DFT results

Q: What does TM give for hexagonal TaB2 (+3% biaxial strain in the (10-10) plane)?
A: The cell volume per atom is 9.5 A^3/atom.
Experimentally, unstrained TaB2 (P6/mmm) has a volume of 8.81 Å³/atom (diffraction).

Q: What does MACE-MPA-0 (machine-learned potential) give for HfRhPb (space group Pnma) (+1.5% uniaxial strain along [100])?
A: The cell volume per atom is 20.9 A^3/atom.

Task: estimate the rev-vdW-DF2 result for Hf2TaS2Se4 (space group P3m1) (-0.8% uniaxial strain along [0001]).
Answer: cell volume per atom 22.6 A^3/atom

Q: What does r2SCAN meta-GGA give for SrSnTeO6 (space group P312)?
A: The cell volume per atom is 14.6 A^3/atom.

Q: What does HSE06+D3 give for CCl3F3Ge (space group C2/m) (+2% uniaxial strain along [100])?
A: The cell volume per atom is 23.2 A^3/atom.

Task: estimate the r2SCAN meta-GGA result for Ti6MoFe (space group I4/mmm) (+2.25% uniaxial strain along [001]).
Answer: cell volume per atom 16.0 A^3/atom

Task: estimate the r2SCAN meta-GGA result for ZnZr4In5 (space group P4/mmm).
Answer: cell volume per atom 21.5 A^3/atom

Q: What does r2SCAN meta-GGA give for Ag8In3Sn (space group R3m)?
A: The cell volume per atom is 20.1 A^3/atom.

Task: estimate the DFT (PBEsol) result for Mn2FeAl (space group Fm-3m) (remark: not the ground state).
Answer: cell volume per atom 12.1 A^3/atom

Q: What does HSEsol give for Ti2Nb2Cr6CoNi (space group P2/m)?
A: The cell volume per atom is 12.6 A^3/atom.

Task: estimate the r2SCAN+SOC result for CaLaSe2 (space group P4/mmm) (+0.75% biaxial strain in the (001) plane).
Answer: cell volume per atom 27.8 A^3/atom

Q: What does PET-OMat-S (machine-learned potential) give for Zr2W2N3 (space group C2/m) (+1.6% uniaxial strain along [100])?
A: The cell volume per atom is 12.6 A^3/atom.

Task: estimate the DFT (PBEsol) result for H4CoO2Br2 (space group C2/m) (remark: doubtful: the cells may differ in a second way, such as a distortion that only some of them made, so their differences needn't come from the stated change).
Answer: cell volume per atom 14.3 A^3/atom

Task: estimate the EAM (force field) result for Ni2AgCu5 (space group Pmm2) (-2% uniaxial strain along [100]).
Answer: cell volume per atom 12.4 A^3/atom

Task: estimate the r2SCAN meta-GGA result for KOsBr6 (space group R-3m) (at 1 GPa).
Answer: cell volume per atom 33.7 A^3/atom

Q: What does PET-OMat-S (machine-learned potential) give for TaNb10 (space group C2/m)?
A: The cell volume per atom is 18.3 A^3/atom.

Q: What does r2SCAN meta-GGA give for chalcopyrite MgGeP2 (at 4.5 GPa)?
A: The cell volume per atom is 20.8 A^3/atom.

Q: What does r2SCAN meta-GGA give for ZrNi4Zn2Ge (space group P4/mmm)?
A: The cell volume per atom is 12.9 A^3/atom.

Task: estimate the rVV10 result for XeC2O4F2 (space group C2/m) (at 6 GPa).
Answer: cell volume per atom 13.3 A^3/atom

Q: What does DFT (PBEsol) give for Nb3W2Mo3 (space group Immm) (-2% biaxial strain in the (001) plane)?
A: The cell volume per atom is 15.8 A^3/atom.

Q: What does r2SCAN meta-GGA give for Zn4SSe3 (space group Amm2) (-1.5% uniaxial strain along [010])?
A: The cell volume per atom is 21.8 A^3/atom.

Task: estimate the DFT (PBEsol) result for MnIr2Ga4 (space group R-3m).
Answer: cell volume per atom 14.8 A^3/atom

Q: What does GFN1-xTB (tight binding) give for Bi6S2Te7 (space group C2/m)?
A: The cell volume per atom is 28.4 A^3/atom.

Q: What does DFT (PBEsol) give for Hg4Zn3Te7 (space group R3m) (R3m order with 43% unlike pairs)?
A: The cell volume per atom is 31.7 A^3/atom.